{"compound": "LiNbO2", "space_group": "P63/mmc", "method": "LDA", "computed smallest direct gap [eV]": 1.678}
{"compound": "tetragonal AlBAs₂", "space_group": "P4̄m2", "system": "on the lattice of GaBAs2", "method": "r2SCAN", "computed smallest direct gap [eV]": 0.914}
{"compound": "hexagonal diamond Si", "space_group": "P63/mmc", "method": "GFN1-xTB (tight binding)", "computed smallest direct gap [eV]": 0.864, "experiment": "Si (Fd-3m): smallest direct gap 3.29 eV (at 300 K, by electroreflectance, on a single crystal)"}
{"compound": "tetragonal Al₃NAs₂", "space_group": "I4̄m2", "method": "HSE06@PBE", "computed smallest direct gap [eV]": 1.039}